compound, space group, experiment, theory, result
Hf2IrCu, "Fm-3m, cubic", -, r²SCAN, G-modulus 52 GPa; E 143 GPa
FeMoF6(100) slab, "C2/m, monoclinic", -, r²SCAN+U, IP 7.67 eV
TlCuF3, I4/mcm, -, r²SCAN, highest magnetic moment on any atom 0.72 Bohr magnetons; μ_0M_s 0.00 T; energy change from FM to the most stable non-FM ordering -60 meV per magnetic atom
Zn2GeN2, "I41/amd, tetragonal", -, r²SCAN, crystal density 5.95 g/cm3; decomposition energy ΔEd (compound minus competing phases) 274 meV/atom; E_coh per atom 3.27 eV atom⁻¹; density of states at the Fermi energy 0.12 per eV per atom
In5BiSe, "P1, triclinic", -, r²SCAN+rVV10, computed band-gap energy 0.00 eV
Ba2MnTaO6, "I4/mmm, tetragonal", -, HSE, computed minimum direct band gap 3.06 eV; crystal density 7.53 g/cm3
S, "P4/n, tetragonal", "S (Fddd): volume = 25.76 Å³/atom (298 K, diffraction)", rev-vdW-DF2, volume per atom 28.1 A^3/atom
Ca4Y2Mn3Al9, "P-3m1, trigonal", -, r²SCAN, computed band-gap energy 0.00 eV
MnGeTe2, "Pmn21, orthorhombic", -, HSE, computed minimum direct band gap 1.16 eV; computed band gap in the presence of spin-orbit coupling 0.75 eV
Mo2SeS3, P3m1, -, r²SCAN+rVV10, relative mass taken up as O2 in the first step 4.4 %
Er2Mn2Fe15, P63/mmc, -, r²SCAN, crystal density 8.09 g/cm3; decomposition energy ΔEd (compound minus competing phases) 61 meV/atom; density of states at the Fermi energy 0.81 per eV per atom
RaMn2N2, I-4m2, -, r²SCAN, volume per atom 16.2 A^3/atom
LaNi2Au3Sb4, "Pm, monoclinic", -, r²SCAN+rVV10, enthalpy of formation -0.28 eV atom⁻¹
Ti5Fe3Rh5Sn5, "I-4m2, tetragonal", -, LDA, crystal density 9.01 g/cm3; decomposition energy ΔEd (compound minus competing phases) 42 meV/atom; density of states at the Fermi energy 0.59 per eV per atom
Na3PbTe, "R-3m, rhombohedral", -, r²SCAN+rVV10, volume per atom 31.4 A^3/atom
BaHfSnTe5, "I4/mmm, tetragonal", -, r²SCAN, enthalpy of formation -0.74 eV atom⁻¹
LiCuMn3Se4, "P-42m, tetragonal", -, r²SCAN, G-modulus 16 GPa; E 44 GPa
Th2Mn3Al(01-12) slab, "R-3m, rhombohedral", -, r²SCAN, E_surf 1.46 J/m2
V2SiSe5, "P-1, triclinic", -, r²SCAN+rVV10, volume per atom 23.0 A^3/atom
Zr2TiN4, Pbam, -, r²SCAN, enthalpy of formation -1.72 eV atom⁻¹
MgHgZn2Te4, "I-42m, tetragonal", -, r²SCAN+rVV10, net magnetic moment μ 0.00 μB per atom
BaPt2O5, C2/c, -, r²SCAN, enthalpy of formation -1.30 eV atom⁻¹
Ga2ZrO3, "P21/c, monoclinic", -, r²SCAN, enthalpy of formation -2.41 eV atom⁻¹
Mg2Si, Fm-3m, band gap = 0.78 eV (0 K), HSE, computed band-gap energy 0.56 eV
CuV2O4, "C2/c, monoclinic", -, r²SCAN+U, G-modulus 61 GPa; E 163 GPa
NiBeSi, "Pnma, orthorhombic", -, r²SCAN, bulk modulus 178 GPa
MgVCrCuZnSn, "Cm, monoclinic", -, r²SCAN, enthalpy of formation -0.03 eV atom⁻¹
MnFeF6, "C2/c, monoclinic", -, "r²SCAN+U, by a search for non-collinear orders", net magnetic moment (non-collinear calculation) 0.00 μB per formula unit
LaAuRuO4, "Pmc21, orthorhombic", -, r²SCAN, computed band-gap energy 0.41 eV
NaLaScTaO6, Pc, -, r²SCAN, enthalpy of formation -3.37 eV atom⁻¹
Hf12Re3Ir49, "I4/mmm, tetragonal", -, r²SCAN, G-modulus 196 GPa; E 487 GPa
YNbPd2Se5, "P1, triclinic", -, r²SCAN+rVV10, crystal density 6.41 g/cm3; decomposition energy ΔEd (compound minus competing phases) 81 meV/atom; E_coh per atom 4.74 eV atom⁻¹; density of states at the Fermi energy 0.19 per eV per atom